formula  space group  system  measured  method  remark  result
hexagonal zirconium molybdenum sulfide (ZrMoS$_4$)  P-6m2  -  -  GFN1-xTB (tight binding)  doubtful: it relaxed to a cell whose proportions differ from the given one's by over 8%  calculated smallest direct gap 0.839 eV
tetragonal hafnium copper zinc silicide (Hf$_2$CuZnSi$_4$)  P-4m2  -  -  PET-OMAD-S (machine-learned potential)  -  formation energy -0.52 eV per atom
monoclinic Ge1 S2 Sn1  Cc  -  -  rev-vdW-DF2  -  hole mass (harmonic mean over directions) 0.424 m_e; energy relative to the Pmn21 order -5.230 meV/atom
tetragonal sodium aluminum hafnium oxide (NaAlHf$_2$O$_6$)  P4/mmm  -  -  DFT (LDA)  doubtful: it includes the strain energy of another functional's geometry  formation energy -2.78 eV per atom
Bi4 Ge1 Sn1 Te8  -  atomically thin sheet, ΔL/L$_0$ = +3% along the in-plane direction orthogonal to a shortest lattice vector, other dimensions clamped  -  HSE06@PBE  -  ionization energy 5.26 eV
monoclinic Ge1 Hf2 N4  P2$_1$/m  under 5 GPa pressure  -  DFT-PBEsol  -  lattice constant a 8.480 Å; lattice constant b 3.322 Å; lattice constant c 7.764 Å; density 8.247 g/cm³; mean distance to the nearest neighbour 1.928 Å; mean distance from the Hf site to its 4 nearest neighbours 2.039 Å
GaAl3O6  R-3  -  -  DFT-PBEsol  -  formation energy -2.73 eV per atom
monoclinic rubidium manganese iron fluoride (Rb$_2$MnFeF$_8$)  P2$_1$/c  -  -  PBE+U  -  magnetic moment 0.08 μB per atom
cubic GeTe  Fm-3m  -  -  HSE03  doubtful: the step to a band edge, which was taken from another method's bands, may not hold here  calculated smallest direct gap 0.288 eV
monoclinic zirconium sulfide (ZrS$_2$)  P2$_1$/c  -  ZrS2 (hexagonal, P-3m1): formation enthalpy -577.4 kJ/mol (298 K)  PET-OMat-S (machine-learned potential)  doubtful: it includes the strain energy of another functional's geometry  formation energy -1.48 eV per atom
trigonal Pd1 Se1 Te1  P3m1  -  -  DFT-r2SCAN  doubtful: it includes the strain energy of another functional's geometry  formation energy -0.32 eV per atom
tetragonal Br3 H1 K4  P4/mmm  -  -  SevenNet-0 (machine-learned potential)  -  volume 35.0 Å³ per atom
NbMo  Cmmm  +3% biaxial strain in the (100) plane, other dimensions held  -  PET-OMat-S (machine-learned potential)  -  lowest optical phonon at the zone centre (negative if imaginary) 166.0 cm⁻¹
fcc Co  -  -  Young's modulus 199.7 GPa (β (fcc), 298 K), C11 225 GPa (298 K), C12 160 GPa (298 K), C44 92 GPa (298 K), Poisson's ratio 0.337 (β (fcc), 298 K); Co (P63/mmc): shear modulus 77.47 GPa (polycrystal, averaged literature data, extrapolated to 0 K with empirical linear temperature law)  SevenNet-l3i5 (machine-learned potential)  -  shear modulus (Hill average) 63.02 GPa; Young's modulus (Hill average) 156.1 GPa; elastic constant C11 131.9 GPa; elastic constant C12 83.31 GPa; elastic constant C44 116.8 GPa; Poisson's ratio (Hill average) 0.238
tetragonal barium zirconium lead oxide (Ba$_2$ZrPbO$_6$)  P4/mmm  in the Ba$_2$ZrTiO$_6$ lattice  -  DFT-PBE  -  mean distance to the nearest neighbour 2.221 Å; mean distance from the Pb site to its 6 nearest neighbours 2.079 Å
trigonal rubidium platinum palladium carbide (Rb$_4$PtPdC$_4$)  P-3m1  -3% biaxial strain parallel to (0001)  -  DFT-PBEsol  -  volume 24.3 Å³ per atom
trigonal lead zirconium titanium oxide (Pb$_3$ZrTi$_2$O$_9$)  P-3m1  -  -  RPBE  doubtful: it includes the strain energy of another functional's geometry  formation energy -2.16 eV per atom
GeSnSe3Te  P3m1  -  -  PBE+D3(BJ)  -  volume 25.2 Å³ per atom
orthorhombic vanadium tungsten molybdenum silicide (V$_2$WMoSi$_8$)  Cmm2  -  -  PET-OMAD-S (machine-learned potential)  -  volume 12.9 Å³ per atom
orthorhombic Ag1 Nb1 O2 S1  Ima2  -  -  DFT-PBEsol  -  electron effective mass 1.57 electron masses
L10 NiCu  P4/mmm  -  -  DFT-PBE  -  volume 11.3 Å³ per atom
cubic intermetallic NaAg  Fd-3m  in the NaIn lattice  -  DFT-PBEsol  -  density of states within about 0.2 eV of the Fermi level 0.338 states/eV per atom; mean Fermi velocity 8.381 10⁵ m/s
Al2NP  P3m1  at 15 GPa  -  PBE0  -  calculated band gap 1.11 eV
trigonal cadmium mercury selenide (CdHgSe$_2$)  P3m1  +1% biaxial strain parallel to (0001)  -  DFT-r2SCAN  -  lattice constant a 4.406 Å; lattice constant c 7.053 Å; density 6.594 g/cm³; mean distance to the nearest neighbour 2.677 Å; shortest distance from Se to its first shell of neighbours 2.671 Å; longest distance from Se to its first shell of neighbours 2.694 Å
rhombohedral Al5 As4 P1  R3m  +0.5% biaxial strain parallel to (0001)  -  DFT-PBEsol  -  strain normal to the (0001) plane -0.270 %
monoclinic copper cobalt chromium oxide (CuCo$_2$CrO$_4$)  C2/m  -  -  DFT (LDA)  -  density of states within about 0.2 eV of the Fermi level 0.287 states/eV per atom; spin polarisation near the Fermi level 8.17 %; largest spin moment on one atom 3.379 μB
orthorhombic As2 In4 P1 Sb1  Amm2  ε_[010] = +1.6%, uniaxial  -  DFT-PBE  -  longest distance from In to its first shell of neighbours 2.827 Å; mean transverse strain -0.436 %
tetragonal lead hafnium titanium oxide (Pb$_2$HfTiO$_6$)  P4/mmm  -  -  DFT-PBE  -  calculated band gap 1.71 eV
IrPtGeSi  Pm  -  -  PW91  doubtful: it includes the strain energy of another functional's geometry  formation energy -0.57 eV per atom
cubic Mn1 O4 S1  F-43m  under 1.5 GPa pressure  Mn1 O4 S1 (Cmcm) at ambient pressure: volume 12.09 Å³/atom (diffraction)  MACE-MPA-0 (machine-learned potential)  -  volume 22.0 Å³ per atom
Bi₂TiAlO₆  Fm3̄m  -  -  DFT (LDA)  -  volume 11.2 Å³ per atom
monoclinic Se1 Te7 W4  Pm  -  -  PBE+D3(BJ)  -  lattice constant a 6.198 Å; lattice constant b 3.461 Å; lattice constant c 13.52 Å; density 9.783 g/cm³; mean distance to the nearest neighbour 2.721 Å; β of the conventional cell 91.87 °